DFT results

CdI2-type FeI$_2$ by optB88-vdW → unit-cell edge length a 4.007 Å, unit-cell edge length c 6.686 Å; vs observed: a = 4.04, c = 6.74 Å (CdI2 type)
corundum-type Mg4Ta2O9 (P-3c1), on the r2SCAN structure by LC-ωPBE → calculated E$_g$^dir 11.60 eV
B2 YRh by SCAN → site-resolved spin magnetic moment of Rh 0.00 Bohr magnetons
NaSb (P21/c), on the r2SCAN+rVV10 structure by G0W0 from r2SCAN → calculated band gap E$_g$ 1.16 eV; vs observed: band gap 0.82 eV
Al1 F6 Na3 (P2$_1$/c) by DFT-HSE06 → unit-cell edge length a 5.407 Å, lattice constant b 5.617 Å, unit-cell edge length c 9.471 Å, ∠(a, c) 124.65 deg; vs observed: a = 5.414 Å (monoclinic alpha phase, 295 K, P21/n setting, diffraction, on the paper's own axes)
beta-brass (CuZn) (Pm-3m) by r2SCANh → rigidity modulus μ of the isotropic aggregate 42.3 GPa, isotropic Young's modulus 115 GPa, isotropic Poisson ratio ν 0.355, C$_{11}$ 144 GPa, C$_{12}$ 126 GPa, C$_{13}$ 126 GPa; vs observed: shear modulus 36.9 GPa (298 K, Hill average of single-crystal elastic constants, ultrasonic), Poisson's ratio 0.356 (298 K, adiabatic, Hill average of single-crystal elastic constants, ultrasonic), C11 129.1 GPa (bcc, single crystal, ordered), C12 109.7 GPa (298 K, adiabatic); CuZn (bcc): Young's modulus 98.067 GPa (polycrystal)
K3 Na1 Se8 Sn3 (P4/nbm) by r2SCAN+rVV10 → V/N 30.0 Å3/atom
CaPtO3 (Cmcm) by AM05 → calculated band gap E$_g$ 1.22 eV
scheelite-type BaMoO$_4$ (I4$_1$/a) by DFT (LDA) → unit-cell edge length a 5.515 Å, unit-cell edge length c 12.362 Å; vs observed: a = 5.62, c = 12.82 Å (scheelite, X-ray diffraction)
Ca1 O6 Sr2 W1 (P2$_1$/c), on the r2SCAN structure by HSE06 with spin-orbit coupling → calculated band gap E$_g$ 4.61 eV; vs observed: optical gap 3.6 eV (at room temperature, from the onset of optical absorption)
L12-ordered Mn$_3$Ir by BLYP → formation energy per atom -0.20 eV per atom
β-NaFeO$_2$ by revPBE → formation energy per atom -1.45 eV per atom; vs observed: formation enthalpy -1.809 eV/atom (orthorhombic, 298 K)
CdI2-type MgI2 (P-3m1) by B3LYP (remark: it relaxed far from the starting structure) → calculated band gap E$_g$ 5.02 eV
Au2 Ti1 (I4/mmm) by vdW-DF3-opt2 → formation energy per atom -0.47 eV per atom
Ba1 Mn1 O3 (P6$_3$mc) by HSEsol → site-resolved spin magnetic moment of Mn 2.49 Bohr magnetons; vs observed: Ba1 Mn1 O3 (hexagonal, P63/mmc): ordered moment 3 μB (for Mn, 1.8 K)
Ni1 O1 (Fm$\bar{3}$m) by DFT-PBE → formation energy per atom -0.62 eV per atom; vs observed: formation enthalpy -57.5 kcal/mol (298 K)
Ba3 Bi2 O9 Te1 (P$\bar{3}$c1), on the r2SCAN structure by B3LYP → calculated E$_g$^dir 3.74 eV
wolframite InTaO$_4$ (P2/c) by HSE06+D3 → unit-cell edge length a 4.811 Å, lattice constant b 5.753 Å, unit-cell edge length c 5.132 Å, ∠(a, c) 91.30 deg; vs observed: a = 4.826, b = 5.775, c = 5.155 Å (wolframite, powder XRD, on the paper's own axes)
BaCoF4 (Cmc21) by r2SCANh (remark: in its own antiferromagnetic order) → net magnetization 0.00 μ_B/atom
chalcopyrite CuGaSe$_2$ by optB88-vdW → longitudinal elastic wave velocity 4.27 km s⁻¹, transverse acoustic velocity 2.26 km s⁻¹, Θ$_D$ 263 K; vs observed: Debye temperature 275 K (chalcopyrite)
O11 Pr2 Te4 (C2/c) by vdW-DF2 (remark: 4f levels left out) → calculated E$_g$^dir 3.26 eV
siderite (FeCO$_3$) (R$\bar{3}$c) by MS2 → V/N 8.3 Å3/atom; vs observed: volume 9.75 Å³/atom (diffraction)
Tm2ZnS4 (Pnma) by r2SCAN+D4 → V/N 22.8 Å3/atom; vs observed: volume 23.21 Å³/atom (diffraction)
iron pyrite (FeS$_2$) by DFT-PBEsol → unit-cell edge length a 5.327 Å; vs observed: a = 5.44 Å (pyrite)
Mo3 Sb7 (Im$\bar{3}$m) by SCAN → longitudinal elastic wave velocity 4.86 km s⁻¹, transverse acoustic velocity 2.54 km s⁻¹, Θ$_D$ 302 K; vs observed: Debye temperature 283 K (polycrystal, calorimetric, relaxation calorimetry)
CsCl-type ScCu by vdW-DF3-opt2 → V/N 16.8 Å3/atom; vs observed: volume 17.26 Å³/atom (diffraction)
B1 K1 O2 (R$\bar{3}$c) by DFT-HSE06 → calculated E$_g$^dir 5.83 eV
Eu2O2(SO4) (C2/c) by r2SCANh → site-resolved spin magnetic moment of Eu 5.92 Bohr magnetons, site-resolved spin magnetic moment of O 0.08 Bohr magnetons
rhombohedral B$_4$C by r2SCAN+rVV10 → ε$_s$ 8.8; vs observed: static permittivity 10 (rhombohedral)
eulytine (Bi$_4$Si$_3$O$_{12}$) by vdW-DF3-opt2 → rigidity modulus μ of the isotropic aggregate 53.2 GPa, isotropic Young's modulus 126 GPa, isotropic Poisson ratio ν 0.188, C$_{11}$ 145 GPa, C$_{12}$ 28.6 GPa, C$_{13}$ 28.6 GPa
AlB2-type MnB$_2$ (P6/mmm) by r2SCAN+D3 → site-resolved spin magnetic moment of Mn 2.85 Bohr magnetons; vs observed: ordered moment 2.6 μB (for Mn, by neutron diffraction)
Al2 Mg3 O12 Si3 (Ia$\bar{3}$d) by BLYP → rigidity modulus μ of the isotropic aggregate 71.4 GPa, isotropic Young's modulus 183 GPa, isotropic Poisson ratio ν 0.286, C$_{11}$ 244 GPa, C$_{12}$ 91.7 GPa, C$_{13}$ 91.7 GPa; vs observed: shear modulus 90 GPa (garnet), Poisson's ratio 0.27 (pyrope, 298 K), C11 296 GPa (pyrope, single crystal, 298 K, adiabatic), C12 117 GPa (pyrope, garnet, single crystal, 298 K)